{"formula": "Cu2GeTe3", "sg": "No. 44", "case": "ε_[001] = -0.75%, uniaxial", "xc": "HISS", "volume [Å3/atom]": 26.7}
{"formula": "CaPt3B", "sg": "P4mm", "xc": "AM05", "volume [Å3/atom]": 15.4}
{"formula": "TiHf2NbC4", "sg": "No. 25", "xc": "optPBE-vdW", "volume [Å3/atom]": 11.8}
{"formula": "CdPbGeO4", "sg": "Pmc21", "xc": "LDA", "volume [Å3/atom]": 13.3}
{"formula": "Zn2SnS2Se", "sg": "No. 156", "xc": "PBEsol", "volume [Å3/atom]": 23.4}
{"formula": "Zr6NiGa2", "sg": "P-62m", "case": "at 4 GPa", "xc": "optB88-vdW", "volume [Å3/atom]": 19.2}
{"formula": "BeAl2SiN4", "sg": "No. 121", "xc": "LDA", "volume [Å3/atom]": 9.3}
{"formula": "CsPbBr3", "sg": "No. 140", "expt.": "CsPbBr3 (Pnma): volume = 39.83 Å³/atom (diffraction)", "xc": "HSE06", "volume [Å3/atom]": 41.3}